First-principles data

CdI2-type HfS2
functional: PET-OMat-S+D3(BJ) (machine-learned potential)
average volume per atom: 21.5 A^3/atom

Ru2ZnSi (P4/mmm, no. 123)
functional: PET-OMAD-S (machine-learned potential)
average volume per atom: 12.7 A^3/atom

NiPtCo2O4 (P2/m, no. 10)
functional: MACE-MPA-0 (machine-learned potential)
average volume per atom: 10.6 A^3/atom

HfVSi4 (Pm)
functional: GGA-PBE
average volume per atom: 14.8 A^3/atom

2H-SnS2
functional: r2SCAN+D3(BJ)
average volume per atom: 22.9 A^3/atom

Ta3MoO6 (R3, no. 146)
functional: PET-OMat-S (machine-learned potential)
average volume per atom: 11.7 A^3/atom

GeSi3O8 (C2)
functional: GGA-PBEsol
average volume per atom: 14.7 A^3/atom

Hg3Zn3Se3TeS2 (P31m, no. 157)
functional: Stillinger-Weber (force field)
average volume per atom: 25.2 A^3/atom

Ga2AsN (P-4m2, no. 115)
functional: PBE+D3
average volume per atom: 17.0 A^3/atom

TiW2 (C2/m, no. 12)
functional: GGA-PBE
average volume per atom: 16.1 A^3/atom

WMoN2 (P3m1, no. 156)
functional: r²SCAN
average volume per atom: 11.7 A^3/atom

Sc3InN4 (C2/m, no. 12)
functional: GGA-PBEsol
average volume per atom: 11.5 A^3/atom

LaY (P-6m2, no. 187)
functional: GGA-PBEsol
average volume per atom: 32.9 A^3/atom

GeSc2Te4 (I-4m2, no. 119)
functional: CHGNet 0.3.0 (machine-learned potential)
average volume per atom: 29.1 A^3/atom

NiCu5 (C2/m, no. 12)
functional: EAM (force field)
average volume per atom: 11.7 A^3/atom

TaCl4 (C2/m, no. 12)
functional: MACE-MPA-0+D3(BJ) (machine-learned potential)
average volume per atom: 24.6 A^3/atom
expt.: volume = 24.57 Å³/atom (diffraction)